First-principles data

Task: estimate the r2SCAN+SOC result for electrons in monoclinic Ca2ZrSi4O12 (space group P21/m).
Answer: absolute Seebeck coefficient S(T = 300 K) at doping level N = 1e+18 cm⁻³ -595 uV/K, absolute Seebeck coefficient S(T = 300 K) at doping level N = 1e+19 cm⁻³ -400 uV/K, absolute Seebeck coefficient S(T = 300 K) at doping level N = 1e+20 cm⁻³ -226 uV/K and absolute Seebeck coefficient S(T = 300 K) at doping level N = 1e+21 cm⁻³ -92 uV/K

Q: What does r2SCAN meta-GGA give for orthorhombic copper zinc silicon sulfide?
A: The elastic constant C44 is 33.2 GPa, the elastic constant C55 is 32.9 GPa and the elastic constant C66 is 35.9 GPa.

Q: What does r2SCAN+U give for rhombohedral BaNiCo3O8 (space group R-3m) (remark: without LO-TO splitting)?
A: The ω_max(Γ) is 641 cm⁻¹.

Q: What does r2SCAN meta-GGA give for tetragonal VSiAs (space group P4/nmm)?
A: The Tc (μ* = 0.10) is 0.00 K and the Tc (μ* = 0.16) is 0.00 K.

Q: What does HSE06+SOC give for electrons in Cs2HgSe2 (space group Pbam)?
A: The absolute Seebeck coefficient S(T = 900 K) at doping level N = 1e+18 cm⁻³ is -599 uV/K, the absolute Seebeck coefficient S(T = 900 K) at doping level N = 1e+19 cm⁻³ is -403 uV/K, the absolute Seebeck coefficient S(T = 900 K) at doping level N = 1e+20 cm⁻³ is -224 uV/K and the absolute Seebeck coefficient S(T = 900 K) at doping level N = 1e+21 cm⁻³ is -103 uV/K.

Task: estimate the r2SCAN meta-GGA result for tetragonal Hf2ZrPd4Sb4 (space group I-42m) (300 K).
Answer: 50% thermal conductivity accumulation frequency at 100 nm grain size 54 cm⁻¹ and 90% thermal conductivity accumulation frequency at 100 nm grain size 122 cm⁻¹

Task: estimate the r2SCAN meta-GGA result for orthorhombic ZnSn2O5 (space group Cmcm).
Answer: electron Fröhlich coupling constant 1.49, electron polaron binding energy 84 meV, electron polaron mass 0.33 m0, hole Fröhlich parameter αh 4.45, Eb (hole polaron) 267 meV and effective LO phonon energy ħω_LO 55 meV

Task: estimate the HSE06+SOC result for holes in monoclinic Ba4Mg(CN2)4F2 (space group P21/c).
Answer: absolute Seebeck coefficient S(T = 900 K) at doping level N = 1e+18 cm⁻³ 741 uV/K, absolute Seebeck coefficient S(T = 900 K) at doping level N = 1e+19 cm⁻³ 543 uV/K, absolute Seebeck coefficient S(T = 900 K) at doping level N = 1e+20 cm⁻³ 345 uV/K and absolute Seebeck coefficient S(T = 900 K) at doping level N = 1e+21 cm⁻³ 149 uV/K

Q: What does r2SCAN+U and HSE06 give for tetragonal Mn2FeF6 (space group P42/mnm)?
A: The wavenumber of the most intense infrared band is 379 cm⁻¹, the integrated IR intensity (strongest peak) is 951 km/mol, the ΣI_IR is 2236 km/mol and the highest infrared-active longitudinal optical mode frequency is 511 cm⁻¹.

Task: estimate the r2SCAN meta-GGA result for cubic Rb2AgGaF6 (space group Fm-3m).
Answer: vibrational free energy at 50 K 37 meV per atom, vibrational free energy at 100 K 32 meV per atom, vibrational free energy at 200 K 11 meV per atom, vibrational free energy at 298 K -19 meV per atom, vibrational free energy at 600 K -155 meV per atom and vibrational free energy at 1000 K -392 meV per atom

Q: What does r2SCAN meta-GGA give for tetragonal LiBaZr2F11 (space group I4/m)?
A: The per-axis rms displacement of Li atoms from equilibrium at 298 K is 0.129 Å, the per-axis rms displacement of Ba atoms from equilibrium at 298 K is 0.101 Å, the per-axis rms displacement of Zr atoms from equilibrium at 298 K is 0.074 Å and the per-axis rms displacement of F atoms from equilibrium at 298 K is 0.109 Å.

Task: estimate the r2SCAN+U result for triclinic trivanadium pentoxide (space group P-1).
Answer: vibrational free energy at 50 K 72 meV per atom, vibrational free energy at 100 K 72 meV per atom, vibrational free energy at 200 K 66 meV per atom, vibrational free energy at 298 K 54 meV per atom, vibrational free energy at 600 K -20 meV per atom and vibrational free energy at 1000 K -172 meV per atom

Q: What does r2SCAN+rVV10 give for rhombohedral TiP2Se6 (space group R3) (300 K)?
A: The median phonon MFP for thermal transport is 47 nm, the median group speed of heat-conducting phonon modes is 2.0 km s⁻¹ and the τ_median of heat-conducting phonons is 25 ps.

Q: What does r2SCAN meta-GGA give for Zn4P6N12Te (space group I-43m)?
A: The optical dielectric constant is 4.44, the vibrational part of the static dielectric constant is 3.93, the refractive index is 2.11, the birefringence Δn is 0.000, the sub-bandgap reflectance is 0.127 and the αe is 36.4 Å³ per formula unit.

Q: What does r2SCAN+SOC give for holes in cristobalite-type phosphorus oxynitride (space group I212121)?
A: The absolute Seebeck coefficient S(T = 300 K) at doping level N = 1e+18 cm⁻³ is 592 uV/K, the absolute Seebeck coefficient S(T = 300 K) at doping level N = 1e+19 cm⁻³ is 395 uV/K, the absolute Seebeck coefficient S(T = 300 K) at doping level N = 1e+20 cm⁻³ is 205 uV/K and the absolute Seebeck coefficient S(T = 300 K) at doping level N = 1e+21 cm⁻³ is 67 uV/K.

Q: What does r2SCAN meta-GGA give for wolframite-type MgMoO4 (space group P2/c)?
A: The optical dielectric constant is 4.49, the vibrational part of the static dielectric constant is 9.98, the refractive index is 2.12, the birefringence Δn is 0.260, the sub-bandgap reflectance is 0.129 and the αe is 8.38 Å³ per formula unit.
In the lab, MgMoO4 (C2/m) shows a refractive index of 1.82 (powder, at 589 nm, least principal value, grain immersion in white light).

Q: What does r2SCAN meta-GGA give for orthorhombic BaLu2O4 (space group Cmcm) (600 K)?
A: The 50% thermal conductivity accumulation frequency at 100 nm grain size is 85 cm⁻¹ and the 90% thermal conductivity accumulation frequency at 100 nm grain size is 174 cm⁻¹.

Task: estimate the r2SCAN meta-GGA result for YSc5N6 (space group C2/m).
Answer: vibrational free energy at 50 K 67 meV per atom, vibrational free energy at 100 K 66 meV per atom, vibrational free energy at 200 K 60 meV per atom, vibrational free energy at 298 K 47 meV per atom, vibrational free energy at 600 K -31 meV per atom and vibrational free energy at 1000 K -189 meV per atom

Q: What does r2SCAN meta-GGA give for alpha-neodymium sesquisulfide (600 K)?
A: The lattice thermal conductivity along the a axis is 1.3 W/(m·K), the κ_lat (b axis) is 1.9 W/(m·K) and the lattice part of the thermal conductivity along c is 1.1 W/(m·K).

Q: What does r2SCAN meta-GGA give for monoclinic Ba2La(CO3)3F (space group P21/m)?
A: The per-axis rms displacement of Ba atoms from equilibrium at 0 K is 0.038 Å, the per-axis rms displacement of La atoms from equilibrium at 0 K is 0.033 Å, the per-axis rms displacement of C atoms from equilibrium at 0 K is 0.053 Å, the per-axis rms displacement of O atoms from equilibrium at 0 K is 0.065 Å and the per-axis rms displacement of F atoms from equilibrium at 0 K is 0.068 Å.

Task: estimate the r2SCAN meta-GGA result for open-framework Si (Si24) (space group Cmcm) (at 600 K).
Answer: 50% thermal conductivity accumulation frequency at 100 nm grain size 137 cm⁻¹ and 90% thermal conductivity accumulation frequency at 100 nm grain size 270 cm⁻¹

Q: What does r2SCAN+SOC give for electrons in orthorhombic Ba2SrO3 (space group Immm)?
A: The largest ratio of power factor to scattering time at room temperature is 9.8 ×10¹⁰ W/(m K² s), the largest ratio of power factor to scattering time at 600 K is 28 ×10¹⁰ W/(m K² s) and the largest ratio of power factor to scattering time at 900 K is 50 ×10¹⁰ W/(m K² s).

Q: What does r2SCAN meta-GGA give for monoclinic Cd2Si2As3P (space group C2) (600 K)?
A: The lattice thermal conductivity along the a axis is 3.4 W/(m·K), the κ_lat (b axis) is 3.7 W/(m·K) and the lattice part of the thermal conductivity along c is 4.0 W/(m·K).

Q: What does r2SCAN meta-GGA give for BeZnGe2As4 (space group I-4) (at 600 K)?
A: The frequency at 50% cumulative lattice thermal conductivity is 52 cm⁻¹ and the frequency at 90% cumulative lattice thermal conductivity is 106 cm⁻¹.

Q: What does r2SCAN meta-GGA give for orthorhombic Sr3VO6 (space group Cmc21)?
A: The high-frequency edge of the phonon DOS is 866 cm⁻¹, the maximum longitudinal phonon frequency at the Gamma point is 854 cm⁻¹, the first moment of the normalized phonon density of states is 308 cm⁻¹, the Debye temperature from the first moment of the phonon density of states is 591 K, the largest gap in the phonon spectrum is 321 cm⁻¹ and the ZPE is 57.3 meV per atom.

Task: estimate the r2SCAN+U result for hexagonal BaFeO3 (remark: has imaginary modes).
Answer: lowest phonon frequency ω_min (imaginary shown as negative) -478 cm⁻¹

Q: What does r2SCAN+rVV10 give for monoclinic YAlTe2 (space group Pm) (600 K)?
A: The median phonon MFP for thermal transport is 10 nm, the median group speed of heat-conducting phonon modes is 2.3 km s⁻¹ and the τ_median of heat-conducting phonons is 4.5 ps.

Q: What does r2SCAN meta-GGA give for 2H-copper scandium oxide?
A: The electron Fröhlich coupling constant is 1.48, the electron polaron binding energy is 102 meV, the electron polaron mass is 1.4 m0 and the effective LO phonon energy ħω_LO is 68 meV.

Q: What does r2SCAN+SOC give for Ba3CaGe2 (space group Ibam) (remark: The undoped crystal's own electrons and holes change the coefficient by 10 μV/K or more up to 10¹⁸ per cm³ at 300 K, up to 10¹⁹ at 600 K and up to 10²⁰ at 900 K, and the second set's often at heavier doping and lower temperature too. Those values, of which some even have their sign reversed, hang on the gap, and on giving electrons and holes the same relaxation time. r2SCAN usually makes a gap too narrow. HSE06 gives these bands a gap of 0.33 eV)?
A: The σ/τ at zero doping and T = 300 K is 0.047 ×10¹⁸ per Ω m s, the σ/τ at zero doping and T = 600 K is 0.59 ×10¹⁸ per Ω m s and the σ/τ at zero doping and T = 900 K is 1.8 ×10¹⁸ per Ω m s.

Q: What does r2SCAN+SOC give for electrons in rhombohedral ordered Mg0.2Cd0.8Se (space group R3m)?
A: The absolute Seebeck coefficient S(T = 600 K) at doping level N = 1e+18 cm⁻³ is -321 uV/K, the absolute Seebeck coefficient S(T = 600 K) at doping level N = 1e+19 cm⁻³ is -145 uV/K and the absolute Seebeck coefficient S(T = 600 K) at doping level N = 1e+20 cm⁻³ is -40 uV/K.

Task: estimate the r2SCAN meta-GGA result for La2Mo2O9 (space group P1) (remark: signs depend on the cell's orientation).
Answer: piezoelectric strain constant d31 -4.8 pC/N, piezoelectric strain constant d32 2.6 pC/N, piezoelectric strain constant d33 6.2 pC/N, piezoelectric strain constant d34 -0.6 pC/N, piezoelectric strain constant d35 -5.3 pC/N and piezoelectric strain constant d36 4.0 pC/N

Task: estimate the r2SCAN meta-GGA result for hexagonal La3AuSnS7 (space group P63).
Answer: powder d_eff 7.77 pm/V, maximum second-order NLO coefficient d for co-polarized fundamental and SH waves 9.06 pm/V and Miller δ 0.035 pm/V